Calculated properties

trigonal Ti<sub>2</sub>Al<sub>2</sub>C<sub>3</sub>O (P-3m1) / r2SCAN meta-GGA / volume 10.8 Å³ per atom
Cu4O3 (I41/amd) / r2SCAN+U+rVV10 / volume 11.8 Å³ per atom; vs expt.: volume = 12.09 Å³/atom (diffraction)
MnGeSi2N5 (P21/c) / r2SCAN meta-GGA / volume 11.2 Å³ per atom
trigonal NbV<sub>3</sub>Cr<sub>4</sub>Al<sub>4</sub> (P-3m1) / DFT (PBEsol) / volume 13.6 Å³ per atom
Al3NTe3 (P1) / r2SCAN+rVV10 / volume 26.4 Å³ per atom
orthorhombic BaNi<sub>2</sub>Cl<sub>6</sub> (Pbcn) / r2SCAN+U / volume 23.7 Å³ per atom
Nb2SeS2 (P-1) / r2SCAN+rVV10 / volume 19.4 Å³ per atom
tetragonal W<sub>7</sub>Si<sub>3</sub> (P4/nmm) / r2SCAN meta-GGA / volume 14.8 Å³ per atom